TiPI (space group #156); LDA (VWN); calculated lowest direct bandgap: 0.685 eV
CdCl2 (space group R-3m), sheet, 3 layers; PBE+SOC; calculated lowest direct bandgap: 3.640 eV [experiment: bulk CdCl2 (R-3m): band gap 6.4 eV (single crystal, near-normal-incidence reflectance)]
(010) SnGeSiN4 surface (space group #11), t_film = 6.2 Å; DFT (PBE); calculated lowest direct bandgap: 0.710 eV
diamond (C), (110) surface plane, film thickness: 20.1 Å, termination: H; DFT (PBEsol); calculated lowest direct bandgap: 2.006 eV [experiment: bulk C (diamond, Fd-3m): smallest direct gap 7.3 eV (298 K)]
AlAs, (110) thin film, ~8 Å thick; hybrid DFT (HSE06); calculated lowest direct bandgap: 2.347 eV
CdI2-type GeI2 (space group P-3m1), sheet, 3 layers; HSE06@PBE; calculated lowest direct bandgap: 2.779 eV [experiment: bulk GeI2 (P-3m1): band gap 2.59 eV (optical measurement)]
BiSbSe2Te (space group #160), 2D sheet, 3 layers thick; hybrid DFT (HSE06); calculated lowest direct bandgap: 0.835 eV [experiment: bulk BiSbSe2Te (tetradymite solid solution, R-3m): band gap 0.3 eV (77 K, scanning tunneling spectroscopy)]
cuprite (Cu2O), (111) surface plane, t_film = 9.8 Å; HSEsol; calculated lowest direct bandgap: 1.922 eV [experiment: bulk Cu2O (cuprite, Pn-3m): band gap 2.1 eV]
Ge4SSe3 (space group Pmc21); HSE06@PBE; calculated lowest direct bandgap: 1.299 eV
(010) SrCl2 surface (space group #58), t_film = 10.0 Å; HSE06@PBE; calculated lowest direct bandgap: 6.424 eV [experiment: bulk SrCl2 (Fm-3m): band gap 7.5 eV]
ordered GaSe0.5S0.5 (space group #186), 2D sheet, 2 layers thick; HSE06@PBE; calculated lowest direct bandgap: 2.669 eV
(11-20) CaPbTe2 surface (space group #166), t_film = 6.8 Å; PBE0@PBE; calculated lowest direct bandgap: 1.607 eV
orthorhombic-I HfO2 (space group Pbca), (001) surface, 15.1 Å film; HSE06@PBE; calculated lowest direct bandgap: 5.185 eV [experiment: bulk HfO2 (phase not stated): smallest direct gap 5.9 eV]
MgIn2Se4 (space group #166), 2D sheet, 1-layer slab; DFT (PBE); calculated lowest direct bandgap: 0.879 eV
(110) zinc-blende AlP surface (space group #216), t_film = 5.8 Å; hybrid DFT (HSE06); calculated lowest direct bandgap: 1.259 eV [experiment: bulk AlP (zincblende, F-43m): smallest direct gap 3.63 eV (at zone centre, extrapolated to 0 K)]
GaN; DFT (PBEsol); calculated lowest direct bandgap: 1.901 eV [experiment: band gap 3.42 eV (wurtzite, 300 K)]